DFT results

1. Ag2HgGeSe4 in I-42m, No. 121, (100) facet, 5.9 Å thick film: HISS+SOC calculated smallest direct gap 2.262 eV
2. Ag2GeS2Te in Imm2, (010) surface, 11.9 Å film: DFT-HSE06 calculated smallest direct gap 1.111 eV
3. plumbous oxide in P2_12_12_1, No. 19, (100) facet, 7.9 Å thick film: DFT-HSE06 calculated smallest direct gap 2.581 eV; vs measured: bulk PbO (P4/nmm): smallest direct gap 2.84 eV (300 K, optical absorption)
4. Bi2Se2Te in Immm, No. 71: HISS+SOC calculated smallest direct gap 0.570 eV; vs measured: Bi2Se2Te (alloy, R-3m): band gap 0.25 eV (ARPES at 10-80 K)